orthorhombic Ca₂CdAs₂ in Cmc2₁
functional: r2SCAN
calculated band gap Eg: 1.4 eV
measured: band gap 1.0 eV (UV/vis absorption)

orthorhombic LiLaSiS₄ in Ama2
functional: HSE06
calculated band gap Eg: 3.5 eV
measured: band gap 3.71 eV

hexagonal AgI₃ in P-6m2
functional: HSE06
calculated band gap Eg: 0.6 eV

rock salt KI
functional: HSE06
calculated band gap Eg: 5.0 eV
measured: band gap 6.3 eV (rocksalt, 80 K, direct, Γ15(3/2)-Γ1 interband threshold, optical absorption)

orthorhombic VCo₂B in Pnma
functional: r2SCAN
calculated band gap Eg: 0.0 eV

double perovskite Ca₂ScSbO₆
functional: G0W0 with spin-orbit coupling
calculated band gap Eg: 6.7 eV

tetragonal CsInTe₂ in I-4m2
functional: HSE06
calculated band gap Eg: 1.5 eV
measured: CsInTe2 (I4/mcm): band gap 2.16 eV

tetragonal RbB₅C in P4mm
functional: r2SCAN
calculated band gap Eg: 1.1 eV

hexagonal K₆CdTe₄ in P6₃mc
functional: r2SCAN+rVV10
calculated band gap Eg: 1.9 eV
measured: band gap 2.51 eV (powder, optical)

zinc-blende InP in F-43m
functional: HSE06
calculated band gap Eg: 1.4 eV
measured: band gap 1.34 eV (cubic, 293 K)

hexagonal Cr₂Se₃ in P6₃/mcm
functional: HSE06
calculated band gap Eg: 0.0 eV

monoclinic SrZnGe₂O₆ in C2/m
functional: HSE06
calculated band gap Eg: 4.9 eV